formula  symmetry  case  theory  remark  result  lab value
Ni2CdZnO4  #8  -  MACE-MPA-0 (machine-learned potential)  not the ground state; doubtful: it relaxed to a cell whose proportions differ from the given one's by over 8%  volume per atom 12.8 Å^3/atom  -
ordered Cu3Al0.5Ga0.5  #25  -  PBE  -  average DOS within approximately ±0.2 eV of the Fermi level 0.317 states/eV per atom  -
Sn4PbSTe4  #160  -  SevenNet-0 (machine-learned potential)  -  volume per atom 31.7 Å^3/atom  -
low quartz (silicon(IV) oxide)  -  -  LDA  -  volume per atom 12.3 Å^3/atom  volume = 12.55 Å³/atom (diffraction)
MgCdSn2O4  #6  -  r2SCAN  -  hole effective mass m_h* harmonically averaged over directions 1.137 m0  -
BaAg2TiSe4  I222  -  PET-MAD-S 1.6 (machine-learned potential)  -  B_0 36 GPa  -
RbLaTiO4  #107  -1.6% biaxial strain in the (100) plane  PBEsol  -  strain-induced change in total energy 3.956 meV/atom; average in-plane stress (σ_xx + σ_yy)/2 (tensile > 0) -2.305 GPa  -
BaSrHfPbO6  #25  on the lattice of BaSrHfTiO6  PBE  doubtful  electron effective mass 0.35 m0  -
Ba2CaTi3O9  #38  +1.5% biaxial strain in the (001) plane  MACE-MPA-0+D3(BJ) (machine-learned potential)  -  strain-induced change in total energy 5.831 meV/atom; average in-plane stress (σ_xx + σ_yy)/2 (tensile > 0) 4.807 GPa  -
BaSiSO6  #216  -  MACE-MPA-0 (machine-learned potential)  without LO-TO splitting  top zone-centre optical mode 580 cm^-1  -
HfTa2NbN4  Cmmm  at 3 GPa  WC  -  average DOS within approximately ±0.2 eV of the Fermi level 0.382 states/eV per atom  -
InGaSeTe  #160  +2.4% biaxial strain in the (0001) plane, other dimensions held  PBE+D3(BJ)  -  calculated direct band gap 0.220 eV  -